| formula | space group | system | theory | V/N [Å^3/atom] | experimental value |
|---|---|---|---|---|---|
| MnCo2Pt | P4/mmm | - | DFT (r2SCAN) | 13.1 | - |
| antiperovskite Ni₃ZnC | - | - | PET-OMat-S (machine-learned potential) | 10.6 | - |
| tetragonal lithium gallium diselenide | I-42d, tetragonal | - | HISS+SOC | 23.0 | LiGaSe2 (Pna21): volume 22.98 Å³/atom (diffraction) |
| Cd2SSe | I41/amd | - | hybrid DFT (HSE06) | 21.6 | - |
| monoclinic cobalt indium silicide CoInSi | P2₁/m, monoclinic | +2% (010) biaxial strain | r2SCAN+rVV10 | 15.5 | - |
| Ag2CdVS2Te2 | Fmm2 | - | DFT (PBEsol) | 25.7 | - |
| scheelite lanthanum orthoniobate | - | -3% uniaxial deformation along [001] | r2SCAN+SOC | 13.9 | unstrained LaNbO4 (C2/c): volume 13.85 Å³/atom (diffraction) |
| HfW3B4 | Pmm2 | - | PET-OMAD-S (machine-learned potential) | 10.8 | - |
| trigonal ZrNb₂Se₄Te₂ | P3m1, trigonal | - | r2SCAN+D3(BJ) | 24.5 | - |
| tetragonal niobium subnitride | P4₂/mnm, tetragonal | - | WC | 13.6 | - |
| tetragonal intermetallic IrNiCu | I4mm, tetragonal | - | PET-OMat-S (machine-learned potential) | 12.5 | - |
| trigonal HfZr₂S₂Se₄ | P3m1, trigonal | at 6 GPa | HSE06+D3(BJ) | 20.7 | - |
| Cs3Br2Cl | Cmcm | - | r2SCAN+D4 | 46.1 | - |
| TaNi6Si4 | P-6m2 | - | PET-OMat-S (machine-learned potential) | 12.0 | - |
| cubic calcium gold phosphide Ca₂AuP | Fm-3m, cubic | - | PET-MAD-S 1.6 (machine-learned potential) | 22.5 | - |
| cubic lanthanum thallium carbide La₃TlC | Pm-3m, cubic | - | rev-vdW-DF2 | 28.8 | - |